Crystal & Space group & Case & experiment & Functional & Remark & Result \\
\hline
PdInSb & P42/mmc & (100) surface & - & r2SCAN meta-GGA & - & γ_surf 0.6 J/m^2 \\
trigonal Na₂Sn(OH)₆ & P3̄ & - & - & r²SCAN+rVV10 & - & mean atomic volume 9 Å³/atom \\
monoclinic TiTa₂Se₄ & C2/m & (201̄)-oriented surface & - & the study of adsorption in HSE06+D4 (starting from r²SCAN's structures) & - & adsorption energy ΔE_O calculated with HSE06+D4 -0.21 eV \\
chalcopyrite BeSiAs2 & I-42d & - & - & r2SCAN meta-GGA & - & K0 84 GPa \\
Fe2Pd5 & C2/c & neutral Fe vacancy, Fe-rich & - & r2SCAN meta-GGA & - & E_f 1.4 eV \\
tetragonal Ga₄SnSb₂S & I4̄2m & (101)-oriented surface & - & r²SCAN+rVV10 & - & γ_surf 0.7 J/m^2 \\
monoclinic Ho₂MgTiO₆ & P2₁/c & (101̄)-oriented surface & - & r2SCAN meta-GGA & - & γ_surf 1.6 J/m^2 \\
scheelite HfGeO₄ & - & - & - & HSE06 hybrid DFT & - & calculated Eg (direct) 6.40 eV \\
monoclinic LaC₂IO₆ & C2/c & - & - & r²SCAN+rVV10 & - & E_f -1.9 eV per atom \\
cubic Cu₆VWSe₈ & F4̄3m & - & - & r²SCAN+rVV10 & - & K0 41 GPa \\
orthorhombic CuBeGaSe₃ & C222₁ & - & - & r2SCAN meta-GGA & - & mean atomic volume 20 Å³/atom \\
Ge4Te3S & P2/c & - & - & HSE06 hybrid DFT & - & calculated Eg (direct) 0.75 eV; calculated Eg (with SOC) 0.64 eV \\
rhombohedral Pu₆TaO₁₂ & R3̄ & - & - & r2SCAN meta-GGA & - & volumetric mass density 10.94 g/cm^3; energy relative to competing phases -3 meV/atom; cohesive energy 6.72 eV per atom; total density of states (TDOS) at EF 0.72 per eV per atom \\
orthorhombic Y₅Bi₃ & Pnma & - & - & r2SCAN meta-GGA & - & E_f -0.9 eV per atom \\
orthorhombic W₃NiB₃ & Cmcm & (130)-oriented surface, non-spin-polarized & - & r2SCAN meta-GGA & - & γ_surf 3.0 J/m^2 \\
La3GeCl3 & I4132 & - & - & r²SCAN+rVV10 & - & E_f -2.0 eV per atom \\
orthorhombic La₂Sn₅ & Cmmm & - & volume 27.70 Å³/atom (293 K, diffraction) & r2SCAN meta-GGA & - & mean atomic volume 28 Å³/atom \\
Sr8Bi11PO38 & P2 & - & - & DD-r²SCANH with spin-orbit coupling & - & calculated bandgap 2.4 eV \\
orthorhombic Ti₆₃Fe & Fmm2 & - & - & r2SCAN meta-GGA & - & K0 116 GPa \\
monoclinic Mg₁₀TiSnO₈(BO₃)₄ & C2/m & - & - & the study of doping limits (r²SCAN, against HSE06's band edges) & - & p-type doping limit relative to the valence band maximum 1.87 eV \\
monoclinic ZnHf₆N₃ & P2₁/m & (100)-oriented surface & - & r2SCAN meta-GGA & - & γ_surf 1.8 J/m^2 \\
orthorhombic K₃TeCl & Pnma & - & - & r²SCAN+rVV10 & - & E_f -1.6 eV per atom \\
ZrNi4As2 & P42/mnm & compare: elements & - & RPBE & - & GGA-RPBE atomic volume 13.82 Å³/atom; formation energy computed using the RPBE functional -0.502 eV per atom; maximum local magnetic moment (RPBE) 0.00 μB \\
γ-Nb4N3 & I4/mmm & - & - & DFT (PBEsol) & - & K0 305 GPa \\
monoclinic AuSn₁₁O₂₄ & P2/m & - & - & r2SCAN meta-GGA & - & E_f -1.7 eV per atom \\
tetragonal TlCe₂O₂ & I4/mmm & - & - & r²SCAN+rVV10 & - & volumetric mass density 8.00 g/cm^3; energy relative to competing phases -23 meV/atom; cohesive energy 5.96 eV per atom; total density of states (TDOS) at EF 0.94 per eV per atom \\
Sc17Ir6MoO36 & P1 & - & - & r2SCAN meta-GGA & - & K0 198 GPa \\
orthorhombic CaSc₄O₆ & Cmcm & - & - & r²SCAN+rVV10 & - & E_f -3.5 eV per atom \\
Nd3Mg4Ga4 & Immm & - & - & r2SCAN meta-GGA & 4f moments left out & magnetization M 0.0 μ_B/atom \\
orthorhombic BaHo₂O₄ & Pnma & - & - & r2SCAN meta-GGA & - & rigidity modulus 67 GPa; modulus of elasticity in tension 171 GPa \\
niningerite (MgS) & - & - & - & r²SCAN+rVV10 & - & energy separation to the next conduction band at the CBM 1.37 eV; smallest energy separation to the next band among states near the valence band maximum 0.00 eV; mh* along the lightest direction 1.00 m_e; effective hole mass mh* along the direction of largest mass 1.00 m_e; magnitude of the exchange splitting of the valence band edge 0.00 eV; energy separation between the highest and second-highest valence bands at the VBM k-point 0.00 eV \\
tetragonal ZnInAlS₄ & I4̄ & - & - & r²SCAN+rVV10 & - & volumetric mass density 3.57 g/cm^3; energy relative to competing phases 22 meV/atom; cohesive energy 3.92 eV per atom \\